Simulation summary

## ScU3O10 in P-1
r2SCAN+U results
shear modulus: 57.4 GPa
Young's modulus: 150 GPa
ν: 0.31
crystal density: 7.29 g/cm³
bulk modulus B: 125 GPa
universal anisotropy: 3.1

## In₂WO₆ (indium tungsten oxide) in P4₂/mnm
r2SCAN results
shear modulus: 79.1 GPa
Young's modulus: 209 GPa
ν: 0.32
crystal density: 7.63 g/cm³
bulk modulus B: 193 GPa
universal anisotropy: 1.7

## holmium tetraboride in P4/mbm
r2SCAN results
shear modulus: 149 GPa
Young's modulus: 353 GPa
ν: 0.19
crystal density: 6.92 g/cm³
bulk modulus B: 187 GPa
universal anisotropy: 0.46
lab value: density = 6.87 g/cm³ (tetragonal, theoretical density), bulk modulus = 177.7 GPa (powder, 295 K, diamond-cell XRD to 10 GPa)

## K2Ge(IO3)6 in R-3
r2SCAN results
shear modulus: 21.8 GPa
Young's modulus: 52.5 GPa
ν: 0.21
crystal density: 4.86 g/cm³
bulk modulus B: 29.1 GPa
universal anisotropy: 0.57

## La₃ZnN (lanthanum zinc nitride) in Pnma
r2SCAN+rVV10 results
shear modulus: 27.9 GPa
Young's modulus: 73.4 GPa
ν: 0.32
crystal density: 6.46 g/cm³
bulk modulus B: 66.1 GPa
universal anisotropy: 0.13

## CoRuAlSi (cobalt ruthenium aluminum silicide) in Pmmm
r2SCAN results
shear modulus: 136 GPa
Young's modulus: 343 GPa
ν: 0.26
crystal density: 7.57 g/cm³
bulk modulus B: 235 GPa
universal anisotropy: 0.03

## K3NS2O6·H2O in P-1
r2SCAN results
shear modulus: 13.1 GPa
Young's modulus: 34.0 GPa
ν: 0.29
crystal density: 2.46 g/cm³
bulk modulus B: 26.2 GPa
universal anisotropy: 1.1

## FeCoP₄ (iron cobalt phosphide) in P2/m
r2SCAN results
shear modulus: 146 GPa
Young's modulus: 342 GPa
ν: 0.17
crystal density: 5.15 g/cm³
bulk modulus B: 166 GPa
universal anisotropy: 0.79

## FePt2 in P-62m
r2SCAN results
shear modulus: 81.1 GPa
Young's modulus: 218 GPa
ν: 0.34
crystal density: 17.1 g/cm³
bulk modulus B: 232 GPa
universal anisotropy: 0.18

## mercury(II) iodide nitrate in Pnma
r2SCAN+rVV10 results
shear modulus: 5.0 GPa
Young's modulus: 13.6 GPa
ν: 0.36
crystal density: 5.41 g/cm³
bulk modulus B: 15.3 GPa
universal anisotropy: 1.7

## IrGe₂ (iridium germanide) in I4/mcm
r2SCAN results
shear modulus: 57.3 GPa
Young's modulus: 155 GPa
ν: 0.35
crystal density: 11.8 g/cm³
bulk modulus B: 173 GPa
universal anisotropy: 3.5

## LaAgAu intermetallic in Pmma
r2SCAN results
shear modulus: 16.6 GPa
Young's modulus: 46.0 GPa
ν: 0.39
crystal density: 9.99 g/cm³
bulk modulus B: 62.7 GPa
universal anisotropy: 0.88